CsMoO(P2O7) (P21/c): theory against experiment

### Volume
| source | value | notes |
|---|---|---|
| expt. | 15.10 Å³/atom | diffraction |
| r²SCAN+U | 15.42 Å³/atom | calculated |